{"compound": "ordered InTe0.5Se0.5", "system": "atomically thin sheet", "method": "HSE06@PBE", "theoretical band gap [eV]": 2.0}
{"compound": "monoclinic ordered Zr0.5Ti0.5SiGe", "space_group": "P2, #3", "method": "DFT (r2SCAN)", "V/N [A^3/atom]": 16}
{"compound": "(001) β-tin Si surface", "space_group": "I4_1/amd, #141", "system": "4.6 Å film", "experimental value": "Si (Fd-3m): surface energy 1.23 J/m² ({111} implied)", "method": "revPBE", "remark": "doubtful: it includes the strain energy of another functional's geometry", "E_surf [J/m^2]": 0.9}
{"compound": "orthorhombic Nb6AsP5", "space_group": "Imm2, #44", "method": "DFT-PBEsol", "heat of formation [eV per atom]": -1.0}
{"compound": "CuPt-ordered InGaAs2", "space_group": "R3m", "system": "(11-20) surface, 6.2 Å film", "method": "DFT-PBEsol", "E_surf [J/m^2]": 0.6}
{"compound": "β-Sn3N4", "system": "nitrogen-site carbon (C_N) (site 2 of 2), 1 in 16", "method": "DFT-PBEsol", "total magnetization of the cell [Bohr magnetons]": 1, "maximum local spin moment [Bohr magnetons]": 0.371}
{"compound": "GaIn5Te2Se4", "system": "atomically thin sheet", "method": "DFT-PBEsol", "lattice parameter a [Å]": 4.051, "lattice parameter b [Å]": 21.01, "mean nearest-neighbour distance [Å]": 2.644, "thickness between the outermost atoms [Å]": 5.564, "In–neighbour distance averaged over the 4 closest atoms [Å]": 2.720}
{"compound": "NbWS2Se2", "space_group": "P3m1", "system": "Bi substituting for W, 1 in 4", "method": "rSCAN", "DOS near E_F (about ±0.4 eV) [states/eV per atom]": 0.505}
{"compound": "1T-TiSe2", "space_group": "P-3m1, #164", "system": "atomically thin sheet, 1 layer", "method": "DFT-PBEsol", "remark": "doubtful: it includes the strain energy of another functional's geometry", "heat of formation [eV per atom]": -1.1}
{"compound": "(001) Mo surface", "system": "9.5 Å film", "experimental value": "bulk Mo (Im-3m): band gap 0 eV (a metal, no gap)", "method": "DFT-PBEsol", "theoretical band gap [eV]": 0.0}
{"compound": "MgO", "experimental value": "formation enthalpy -143.9 kcal/mol (rock salt)", "method": "DFT (LDA)", "remark": "doubtful: it includes the strain energy of another functional's geometry", "heat of formation [eV per atom]": -3.1}
{"compound": "monoclinic Li2ZrO3", "space_group": "C2/c", "system": "(010) surface, 13.6 Å film", "method": "DFT-PBE", "valence band maximum below the vacuum level [eV]": 5.4}